Simulation summary

With DFT (LDA), we obtain for In4PAsSb2 in Pmm2, No. 25 (remark: doubtful: it includes the strain energy of another functional's geometry) a ΔE_f of -0.11 eV/atom.
With optB86b-vdW, we obtain for Mg5TiAl2 in C222 a net magnetization of 0.13 μ_B/atom.
With DFT-HSE06, we obtain for SnGe2SiS8 in P-4, No. 81 a theoretical E_g (direct) of 3.650 eV.
With HSE06+D3(BJ), we obtain for TiPt2Se3Te3 in P3m1, No. 156 (cell parameters taken from HfPt2Se3Te3) a theoretical energy gap of 0.00 eV.
Calculations on LaYMn2Co2P4 in C222, No. 21 with DFT-HSE06 yield a V/N of 14.4 Å³/atom.
With MACE-MPA-0 (machine-learned potential), we obtain for Hg3Mn3Se4Te2 in P3m1, No. 156 (remark: not the ground state) an elastic constant C44 of 11.35 GPa, a Poisson's ratio ν_H in the Hill approximation of 0.353, a polycrystalline longitudinal elastic wave velocity v_l of 3.066 km s⁻¹, a shear sound speed (polycrystalline) of 1.462 km s⁻¹ and a Debye temperature from elastic constants of 156.0 K.
Calculations on KIrSe2 in R-3m, No. 166 with DFT-HSE06 yield a theoretical energy gap of 1.96 eV.
Calculations on Zn2Hf2SO5 in P1, No. 1 with DFT-r2SCAN yield a V/N of 12.9 Å³/atom.
With DFT (LDA), we obtain for BaPdGe3 in Fmm2 an electronic density of states near the Fermi level (within about 0.4 eV) of 0.343 states/eV per atom.
With DFT-r2SCAN, we obtain for AgCuBi in C2/m, No. 12 a lowest q = 0 optical phonon frequency ν_opt (minus sign if imaginary) of 42.81 cm⁻¹.
With DFT-PBEsol, we obtain for InGa4N4Sb in Cm a ΔE_f of -0.14 eV/atom.
Calculations on Pt2CuAl in P4mm, No. 99 with DFT-r2SCAN yield a theoretical energy gap of 0.00 eV.
With CHGNet 0.3.0 (machine-learned potential), we obtain for ThCr2Si2-type SrRh2As2 (uniaxially strained by +2.4% along [001]) a V/N of 20.5 Å³/atom.
With DFT-PBEsol, we obtain for Rb3ClBr2 in P-3m1, No. 164 a lowest q = 0 optical phonon frequency ν_opt (minus sign if imaginary) of 47.18 cm⁻¹, a mean clamped-ion dielectric constant of 2.529, a long-wavelength index of refraction (isotropic average) of 1.590 and a refractive index difference n_e − n_o of -0.001.
With optB88-vdW, we obtain for ordered In0.5Ga0.5N in R3m, No. 160 (remark: doubtful: the gap is so narrow that the bands may be crossed or inverted) a theoretical energy gap of 0.14 eV. Measurements on In0.5Ga0.5N (alloy, wurtzite, P63mc) find a band gap of 1.75 eV (film, 295 K, optical absorption).
With DFT-HSE06, we obtain for LuMoO4I in C2/m, No. 12 a theoretical energy gap of 1.65 eV.